Computed values

BaYMg2Au4 in R-3m
functional: DFT (r2SCAN)
calculated electronic band gap: 0.00 eV

CrFe4Co10Ge5 in R-3m
functional: DFT (r2SCAN)
μ_Cr: 2.44 Bohr magnetons

monoclinic PdPt4B in C2/c, monoclinic
functional: DFT (r2SCAN)
product of resistivity and electron mean free path along the least favourable axis: 11.9 ×10⁻¹⁶ Ω m²

monoclinic InUI6 in C2/m, monoclinic
functional: r²SCAN+rVV10
μ_In: 0.09 Bohr magnetons
μ_U: 2.60 Bohr magnetons

La2MnAlS6 in P21/c
functional: DFT (r2SCAN)
mean atomic volume: 21.1 Å³ per atom

tetragonal Ni7GeSi2 in I4/mmm, tetragonal
functional: DFT (r2SCAN)
reflectance at a wavelength of 450 nm: 51 %
reflectance at a wavelength of 550 nm: 58 %
reflectance at a wavelength of 633 nm: 64 %
reflectance at a wavelength of 650 nm: 65 %

triclinic FeRhSb4 in P-1, triclinic
functional: DFT (r2SCAN)
Fe-site μ_spin magnitude (incl. SOC): 1.90 Bohr magnetons

triclinic C23H32O6 in P1, triclinic
functional: hybrid DFT (HSE06)
calculated minimum vertical gap between the valence and conduction bands: 4.80 eV
calculated electronic band gap Eg with SOC included: 4.77 eV

tetragonal PdAuIn in I4mm, tetragonal
functional: DFT (r2SCAN)
calculated electronic band gap: 0.00 eV

cubic Y2AgHg in Fm-3m, cubic
functional: DFT (r2SCAN)
reflectance at a wavelength of 450 nm: 37 %
reflectance at a wavelength of 550 nm: 42 %
reflectance at a wavelength of 633 nm: 44 %
reflectance at a wavelength of 650 nm: 44 %

triclinic SrAg2BiF8 in P-1, triclinic
functional: DFT (r2SCAN)
logarithmic volume derivative of the magnetic moment: 0.39
modulus of hydrostatic compression: 58.3 GPa

Hf3Zr2Al in Cmmm
functional: DFT (r2SCAN)
Fermi-level density of states: 0.94 per eV per atom

monoclinic CaNd2Po4 in P2/m, monoclinic
functional: r²SCAN+rVV10
hole effective mass along [010]: 0.41 m_e
hole eff. mass (3° from ab-plane normal): 0.50 m_e
hole effective mass mh* at 3° from [100]: 0.54 m_e

CuCdAlTe3 in Cm
functional: r²SCAN+rVV10
electron density-of-states effective mass: 0.13 m_e
NC (300 K): 1.2e+18 cm^-3
energy offset of the second conduction band from the first: 0.90 eV
valence-band hole effective mass: 0.45 m_e
mdh*: 1.2 m_e
effective density of states in the valence band at room temperature: 3.3e+19 cm^-3

monoclinic C4H6O3 in P2_1/c, monoclinic
functional: r²SCAN+rVV10
mean atomic volume: 8.3 Å³ per atom
experiment: volume 8.87 Å³/atom (200 K, diffraction)

orthorhombic Rb2HfH6 in Ama2, orthorhombic
functional: DFT (r2SCAN)
electron density-of-states effective mass: 1.3 m_e
NC (300 K): 3.6e+19 cm^-3
energy offset of the second conduction band from the first: 0.25 eV
valence-band hole effective mass: 1.5 m_e
mdh*: 1.6 m_e
effective density of states in the valence band at room temperature: 5e+19 cm^-3